[r²SCAN] fcc zirconium: D(E) averaged from about 0.2 eV below to about 0.2 eV above E_F = 1.420 states/eV per atom, Fermi-surface average of v_F = 4.961 10⁵ m/s
[r²SCAN] barium zirconium tin oxide (Ba2ZrSnO6) [P4/mmm, no. 123], +1% uniaxial deformation along [100], cell otherwise fixed: mean nearest-neighbour distance = 2.250 Å, minimum first-shell distance around Ba = 2.924 Å, maximum distance from Ba to its first-shell neighbors = 2.983 Å
[PBE] VMo2NiSi2 [Pmma]: volume per atom = 14 Å3/atom
[rVV10] Fe3CoNi8 intermetallic [P2/m, no. 10] (remark: doubtful: it includes the strain energy of another functional's geometry): heat of formation = -0.1 eV per atom
[PBE] VSiC2 [P3m1, no. 156]: bulk modulus B = 205 GPa
[PBEsol] ordered Mg0.5Zn0.5Se [R-3m, no. 166] (remark: without LO-TO splitting): ω_max(Γ) = 272 cm-1
[PBE] LaCo2GeSi [I4mm], -2.25% biaxial strain in the (110) plane, other dimensions held: D(E) averaged from about 0.2 eV below to about 0.2 eV above E_F = 0.809 states/eV per atom, strain-induced change in total energy = 15.35 meV atom⁻¹, average in-plane normal stress (+ tensile, − compressive) = -6.889 GPa
[r²SCAN] BaTiO3 [Amm2]: volume per atom = 13 Å3/atom [experiment: volume = 12.87 Å³/atom (diffraction)]